We ran HSE06 on a neutral Se vacancy (site 3 of 7) in Al8Se7S (Cm) (32-atom cell) and found that its computed widest gap near the Fermi level is 1.177 eV and its computed gap between filled and empty levels is 1.177 eV.
When In2AlN3 (#44) is calculated with PBEsol, the computed widest gap near the Fermi level is 0.539 eV and the computed gap between filled and empty levels is 0.539 eV.
We ran HSE06 on a neutral vacant P site (site 5 of 6) in InAl5P6 (#156) (cell size N_atoms = 48) and found that its computed widest gap near the Fermi level is 0.516 eV and its computed gap between filled and empty levels is 0.000 eV.
We ran HSEsol on SnSi9 (Cm) and found that its computed widest gap near the Fermi level is 0.372 eV and its computed gap between filled and empty levels is 0.372 eV.
We ran r2SCAN on ordered Cd0.75Zn0.25S0.5Se0.5 (#156) and found that its computed widest gap near the Fermi level is 1.158 eV and its computed gap between filled and empty levels is 1.158 eV.
We ran vdW-DF-cx on a free-standing 2D crystal of indium monoselenide and found that its computed widest gap near the Fermi level is 1.828 eV and its computed gap between filled and empty levels is 1.828 eV.
We ran r2SCAN on a neutral vacant Se site in ordered PbS0.5Se0.5 (#166) (cell size N_atoms = 28) and found that its computed widest gap near the Fermi level is 0.604 eV and its computed gap between filled and empty levels is 0.604 eV. As measured, undoped PbS0.5Se0.5 (alloy, Fm-3m) has a band gap of 0.33 eV (300 K).
When S substituting for P (site 4 of 5) in B6P5As (#8) (substitution level 1/15) is calculated with TPSS, the computed widest gap near the Fermi level is 1.185 eV and the computed gap between filled and empty levels is 0.000 eV.
We ran rev-vdW-DF2 on Mo2STe3 (Imm2) and found that its computed widest gap near the Fermi level is 0.656 eV and its computed gap between filled and empty levels is 0.656 eV.
We ran PBE0@PBE on ordered WS0.5Se1.5 (#164) and found that its computed widest gap near the Fermi level is 1.759 eV and its computed gap between filled and empty levels is 1.759 eV.
We ran HSE06 on protactinium pentachloride (#15) and found that its computed widest gap near the Fermi level is 3.659 eV and its computed gap between filled and empty levels is 3.659 eV.
We ran r2SCAN on Au substituting for Ni (site 1 of 2) in ordered NiHf0.5Ti0.5O3 (#146) (substitution level 1/8) and found that its computed widest gap near the Fermi level is 0.856 eV and its computed gap between filled and empty levels is 0.856 eV.
We ran HSE06 on a neutral vacant N site (site 1 of 2) in beta-silicon nitride (cell size N_atoms = 42) and found that its computed widest gap near the Fermi level is 3.123 eV, its computed gap between filled and empty levels is 0.000 eV, its net spin moment of the cell is 1 μB and its largest spin moment on one atom is 0.111 μB. When undoped Si3N4 (cubic spinel, Fd-3m) is measured, the band gap is 4.8 eV (powder, soft X-ray absorption and emission spectroscopy).
When Ga substituting for Si in ordered MgGe0.5Si0.5N2 (#4) (substitution level 1/4) is calculated with HSE06, the computed widest gap near the Fermi level is 3.975 eV, the computed gap between filled and empty levels is 0.220 eV, the net spin moment of the cell is 0.999 μB and the largest spin moment on one atom is 0.322 μB.
When a neutral vacant Si site in ordered Ge0.5Si0.5O2 (#4) (cell size N_atoms = 24) is calculated with HSE06@PBE (remark: doubtful), the computed widest gap near the Fermi level is 2.443 eV.
When a free-standing 2D crystal of BiSb3Se6 is calculated with HSE03, the computed widest gap near the Fermi level is 0.905 eV and the computed gap between filled and empty levels is 0.905 eV.
We ran r2SCAN on neutral antisite In on the Al sublattice in ordered In0.5GaAl0.5O3 (#146) (cell size N_atoms = 40) and found that its computed widest gap near the Fermi level is 3.292 eV and its computed gap between filled and empty levels is 3.292 eV.
We ran HSE06 on HfSnS4 (#164) and found that its computed widest gap near the Fermi level is 1.735 eV and its computed gap between filled and empty levels is 1.735 eV.
We ran PBE on Zn4GeSiO8 (I-4) and found that its computed widest gap near the Fermi level is 2.234 eV and its computed gap between filled and empty levels is 2.234 eV.
When N substituting for C in SnSiC2 (P-4m2) (12.5% N) is calculated with BLYP, the computed widest gap near the Fermi level is 0.500 eV and the computed gap between filled and empty levels is 0.000 eV.
When Ag substituting for Cd in cadmium telluride (substitution level 1/16) is calculated with LDA, the computed widest gap near the Fermi level is 0.435 eV and the computed gap between filled and empty levels is 0.000 eV. In experiments on undoped CdTe (F-43m), the band gap is 1.5 eV (bulk).
We ran PBE on CdZnSnO4 (Pmc21) and found that its computed widest gap near the Fermi level is 0.535 eV and its computed gap between filled and empty levels is 0.535 eV.
We ran r2SCAN on alpha-LiH2N and found that its computed widest gap near the Fermi level is 3.974 eV and its computed gap between filled and empty levels is 3.974 eV.
We ran HSE06@PBE on a neutral Mg-on-Zn antisite in Mg2ZnO3 (I4/mmm) (under +0.75% of biaxial strain in the (001) plane, 30-atom cell) and found that its computed widest gap near the Fermi level is 4.710 eV and its computed gap between filled and empty levels is 4.710 eV.
When In substituting for Ge (site 2 of 3) in Ge3BrI5 (#156) (doped with 8.33% indium) is calculated with HSEsol, the computed widest gap near the Fermi level is 0.784 eV and the computed gap between filled and empty levels is 0.000 eV.
When a neutral vacant Mg site (site 4 of 8) in ordered MgS0.875Se0.125 (#156) (cell size N_atoms = 48) is calculated with PBE, the computed widest gap near the Fermi level is 2.705 eV and the computed gap between filled and empty levels is 0.018 eV.
When 4H-silicon carbide (#186) is calculated with r2SCAN, the computed widest gap near the Fermi level is 2.610 eV and the computed gap between filled and empty levels is 2.610 eV. As measured, it has a band gap of 3.3 eV (4H).
We ran PW91 on Fe substituting for Mo in a sheet of molybdenum disulphide (doped with 14.3% iron) and found that its computed widest gap near the Fermi level is 0.597 eV and its computed gap between filled and empty levels is 0.000 eV.
When Sn substituting for Ga in GaAlO3 (#155) (substitution level 1/8) is calculated with r2SCAN, the computed widest gap near the Fermi level is 3.949 eV and the computed gap between filled and empty levels is 0.000 eV. In the lab, GaAlO3 (alloy, R-3c) shows a band gap of 6.45 eV (film, XPS energy-loss onset).
When I substituting for Te in WSeTe (#186) (substitution level 1/8) is calculated with LAK, the computed widest gap near the Fermi level is 0.724 eV and the computed gap between filled and empty levels is 0.000 eV.
When Ge substituting for P (site 3 of 3) in Ga4Al2P3As3 (#156) (substitution level 1/9) is calculated with HSE06, the computed widest gap near the Fermi level is 1.558 eV and the computed gap between filled and empty levels is 0.000 eV.
When a neutral vacant Sb site in BiSbSe3 (#160) (cell size N_atoms = 35) is calculated with PBE0 (remark: doubtful), the computed widest gap near the Fermi level is 0.895 eV and the net spin moment of the cell is 1 μB.